Calculated properties

compound; space group; system; lab value; method; remark; result
SiIN(CH3)2(a) → N(CH3)2(a) + SiI(a) at the Si-terminated MoSi2(112) surface, tetragonal polymorph; -; -; -; r²SCAN+rVV10//rev-vdW-DF2; the same calculation in rev-vdW-DF2 missed its lab check; ETS − EIS, with the adsorbed reactant as initial state 0.20 eV
NiAl (nickel monoaluminide); Pm-3m; (110) face; work function = 4.81 eV (CsCl structure (B2), (110) face, photoemission low-energy cutoff); RPBE//rev-vdW-DF2; not checked against measurements; WF 4.63 eV
Ni3Al (trinickel aluminide); Pm-3m; interstitial chlorine atom, another low site, Cl next to 6 Ni, host Ni displaced off the lattice sites, 1.21 Å from the nearest ideal Ni site; -; RPBE on rescaled r²SCAN geometries; "not checked against measurements; run without spin, though r2SCAN would give the crystal moments; the small cell strains the interstitial, raising its energy"; ZPE-uncorrected site energy measured from the r2SCAN-preferred chlorine site (6-fold coordinated by nickel) 0.00 eV
C (carbon); Fd-3m; substitutional aluminum atom; -; DD-RSH-CAM; this method missed its lab check; "maximum stable charge state, q_max 1 e; lowest stable defect charge state -1 e"
OSG (SiCOH) with one methyl group per three Si atoms (modeled as Si30C10O55H30); -; one NO molecule, closest guest–host pair N···H at 2.42 Å, in one cell's bottleneck centred 2.06 Å from the nearest atom of the glass without the guest; -; r²SCAN on r²SCAN+rVV10 geometries; "not checked against measurements; the glass is a bond-switching model; the search can miss sites where the gas takes an electron or reacts; the gas only turns or shifts at the saddle; the top is approximate, as no saddle converged"; "bottleneck energy of the easiest permeation path through the glass, relative to the permeant in vacuum 0.38 eV; activation energy for diffusion, from the most stable site to the top of the easiest path through the glass 0.47 eV"
Si2N2O; Cmc21; vacancy of N next to a vacancy of Si, charge 0, spin 1/2, about C1 symmetry, nucleus: O with 2 Si at 1.66 Å, 3.0 Å from the atom with the most spin; -; DFT-HSE06; -; "¹⁷O Fermi contact term -7.36 MHz; oxygen-17 anisotropic hyperfine constant b, defined by A∥ = a + 2b -1.75 MHz; ¹⁷O quadrupole coupling constant -5.57 MHz; quadrupolar asymmetry parameter ηQ 0.45; integrated spin magnetization in the atom's Voronoi volume 0.011 electrons; spin-up minus spin-down s occupation in the atom's PAW sphere 0.001 electrons"
GeO2 (anatase); -; sp. gr. I41/amd, zero applied stress, in the ideal anatase basis with b ≥ a; -; DFT-PBEsol; -; "unit cell parameter a 3.723 Å; lattice constant b 3.723 Å; unit-cell dimension c 9.089 Å; unit-cell volume per formula unit (V/Z) 31.50 Å³"
amorphous HfO2 with 6.7 OH per nm²; -; full inhibitor layer of diethyl sulfide (bound by Et2S → Et2S*), 1.19 nm² cell, 2.5 molecules per nm²; -; transition-state theory on r²SCAN+rVV10; "this method missed its lab check on layers' densities and losses; one patch of a glass that a learned potential made; this layer may not form"; "log10 k_des (k_des in s⁻¹) for desorption of the intact molecule at 150 °C 8.6; log10 k_des (k_des in s⁻¹) for desorption of the intact molecule at 250 °C 10.2; log10 k_des (k_des in s⁻¹) for desorption of the intact molecule at 350 °C 11.3; log10 k_des (k_des in s⁻¹) for desorption of the intact molecule at 450 °C 12.0"
diamond cubic silicon; -; defect pair of a substitutional antimony atom and an interstitial nitrogen atom, spin-polarized, total moment 0 μB at charge state +2 and 1 μB at charge state +1; -; DD-r²SCAN; such values missed their lab check; emission linewidth at 0 K for electron capture by the +2 charge state 0.05 eV
quartz (silica); P3_221; zinc dopant on a silicon site, lowest formation energy configuration for each q; -; HSEsol; "depends on the cell's size; not checked against measurements"; "minimum principal component of the elastic dipole tensor for q = 0 (positive = expansive) -10.2 eV; median of the three elastic dipole tensor eigenvalues for the defect with charge 0 (positive when the crystal tends to expand) 7.3 eV; P1 in the 0 charge state (elastic dipole principal values ordered P1 ≥ P2 ≥ P3, positive for dilatation of the crystal) 16.3 eV"
otherwise clean Si(001)-2×1, with its top layer of Ge; -; "reaction CH(CH3)2* → H* + C3H6(g) (β-hydride elimination; the group's β H atom goes to a surface Ge atom that is two bonds from its site) at the two atoms of one dimer (Ge-CH(CH3)2 and Ge-H), 2.36 nm² cell"; -; r²SCAN+rVV10; -; "saddle-point distance R(H···Ge) of the bond formed in the reaction 1.61 Å; TS bond length of the scissile C-H bond 1.94 Å; Ge-C distance at the transition state (a bond that the reaction breaks, shorter of two) 2.32 Å; Ge-C distance at the transition state (a bond that the reaction breaks, longer of two) 3.11 Å; imaginary wavenumber of the transition state (lower limit) 497 cm-1"
In-Ga-Zn oxide (amorphous, 1:3:6 metal atomic ratio); -; O atom (bonded to 3 Ga at 1.83 to 2.05 Å), pristine, quenched model 3; -; LAK on r²SCAN geometries; "such values missed their lab check; a learned potential made the glass"; ¹⁷O C_Q 4.98 MHz
pristine Si–Co–Si trilayer-terminated CoSi2(111); -; reaction MoO2Cl2 → MoO2Cl* + Cl*, lateral cell area: 1.10 nm²; -; rev-vdW-DF2//r²SCAN+rVV10; "not checked against measurements; other bonds change too"; energy of the adsorbed products relative to the separated reactants -2.61 eV
reaction Si2H6* → 2 SiH3* on Si-terminated C54-TiSi2(111); -; -; -; RPBE//rev-vdW-DF2; "no saddle, as the path falls straight to the products; the reactant is unbound in this method, so this means little"; activation energy along the proposed path, from the adsorbed reactant 0.58 eV
gaseous ScBr; -; name: scandium monobromide; -; r²SCAN-D4//ωB97X-D3(BJ); not checked against measurements; anion VDE 1.08 eV
baddeleyite (zirconia); -; vacancy on the oxygen sublattice, charge +1, spin 1/2, on the O site with 3 Zr at a mean 2.09 Å, about C1 symmetry, nucleus: Zr with 6 O at 2.04 to 2.26 Å, 3.47 Å from the atom with the most spin; -; PBEsol on HSE06 geometries; -; integrated spin magnetization in the atom's Voronoi volume 0.198 electrons